Calculated properties

With PET-OMAD-S (machine-learned potential), we obtain for BeCd3S4 (space group I-42m) a volume of 21.5 Å³/atom.

Calculations on Ca3Ga2O6 (space group I4/mmm) (+1% uniaxial strain along [100]) with DFT (PBEsol) yield a volume of 12.2 Å³/atom.

With DFT (PBEsol), we obtain for Mn2FeCo4Ni5 (space group Pmm2) a volume of 10.5 Å³/atom.

With hybrid DFT (HSE06), we obtain for Sc2BiSbO6 (space group R3) a volume of 14.8 Å³/atom.

Calculations on MnFeIr2Co2In2 (space group P-4m2) with DFT (PBEsol) yield a volume of 14.1 Å³/atom.

Calculations on CuS (space group C2/m) with TM (remark: doubtful: it relaxed to a cell whose proportions differ from the given one's by over 8%) yield a volume of 14.0 Å³/atom. Experimentally, CuS (P63/mmc) has a volume of 17.01 Å³/atom (diffraction).

With DFT (r2SCAN), we obtain for Cr5Ir (space group P4/mmm) (remark: doubtful) a volume of 13.2 Å³/atom.

With AM05, we obtain for KScTe2 (space group R-3m) a volume of 31.9 Å³/atom.

Calculations on CrNiSi (space group Pnma) (parallel (FM) spin order) with DFT (r2SCAN) (remark: doubtful) yield a volume of 12.4 Å³/atom.

Calculations on BeZnHg3Te5 (space group Pm) ((001) in-plane biaxial strain of -2%) with DFT (PBEsol) yield a volume of 29.9 Å³/atom.

With DFT (LDA), we obtain for W3Se4STe (space group Cm) (2 GPa) a volume of 19.5 Å³/atom.

With PET-MAD-S 1.6 (machine-learned potential), we obtain for InAlBAs3 (space group P3m1) (ordered, space group P3m1, 50% unlike pairs) a volume of 21.3 Å³/atom.

With DFT (r2SCAN), we obtain for ScPd6Sb (space group P4/mmm) a volume of 16.0 Å³/atom.

With MACE-MPA-0 (machine-learned potential), we obtain for body-centered cubic V (under uniaxial strain of +2.25% in the [111] direction) a volume of 13.3 Å³/atom. In the lab, unstrained V (Im-3m) shows a volume of 13.88 Å³/atom (diffraction).

With DFT (PBEsol), we obtain for HgMn3Se3Te (space group P3m1) (remark: not the ground state) a volume of 26.8 Å³/atom.

With EAM (force field), we obtain for Ti2Cu3 (space group P4/nmm) (remark: doubtful: it relaxed to a cell whose proportions differ from the given one's by over 8%) a volume of 14.3 Å³/atom. As measured, it has a volume of 13.67 Å³/atom (diffraction).

Calculations on PtPd3Ni4 (space group I4/mmm) with DFT (r2SCAN) yield a volume of 13.0 Å³/atom.

With DFT (PBEsol), we obtain for In4Hf2SiO12 (space group P1) a volume of 11.7 Å³/atom.

Calculations on rutile VO2 (under uniaxial strain of +1.5% in the [110] direction) with DFT (PBEsol) yield a volume of 9.7 Å³/atom. In experiments on unstrained VO2 (P42/mnm), the volume is 9.77 Å³/atom (diffraction).

With DFT (PBEsol), we obtain for La3Cu3Sb4 (space group I-43d) ((110) in-plane biaxial strain of -0.75%) a volume of 22.9 Å³/atom.

With DFT (PBEsol), we obtain for NaLa2TlTe4 (space group P2/m) a volume of 35.1 Å³/atom.

Calculations on C11H13ClN2O (space group P-1) (under uniaxial strain of +1.5% in the [100] direction) with HSE06+D3 yield a volume of 9.7 Å³/atom. Experiment gives unstrained C11H13ClN2O (P-1) a volume of 9.93 Å³/atom (296 K, diffraction).

Calculations on KB6 (space group Pm-3m) with DFT (r2SCAN) yield a volume of 10.7 Å³/atom.

Calculations on BaMgSeSO8 (space group R3) (2.5 GPa) with CHGNet 0.3.0 (machine-learned potential) yield a volume of 13.3 Å³/atom.

With PBEsol+U, we obtain for LaCo2Ge2 (space group I4/mmm) a volume of 16.5 Å³/atom.

Calculations on Ca3Cu3Ga6Sn2Si (space group C2) (6 GPa) with DFT (PBEsol) yield a volume of 17.8 Å³/atom.

Calculations on NiTi (space group P31m) (under uniaxial strain of -2% in the [0001] direction) with DFT (PBEsol) yield a volume of 13.0 Å³/atom. Measurements on unstrained NiTi (P21/m) find a volume of 13.69 Å³/atom (diffraction).

With PET-MAD-S 1.6+D3(BJ) (machine-learned potential), we obtain for C18H18Br2N2O2 (space group P-1) (at 1 GPa) a volume of 9.4 Å³/atom. In experiments on C18H18Br2N2O2 (P-1) at ambient pressure, the volume is 10.70 Å³/atom (296 K, diffraction).

With DFT (r2SCAN), we obtain for CrAs2 (space group Pnn2) (7.5 GPa) a volume of 16.6 Å³/atom.

Calculations on monoclinic Cu2SiS3 (2.5 GPa) with PET-OMat-S+D3(BJ) (machine-learned potential) yield a volume of 16.6 Å³/atom.

Calculations on Au2SnBi (space group Cm) with DFT (PBEsol) yield a volume of 23.8 Å³/atom.

With DFT (r2SCAN), we obtain for Sc3TiSn2N2 (space group P3m1) ((0001) in-plane biaxial strain of +0.8%) a volume of 16.4 Å³/atom.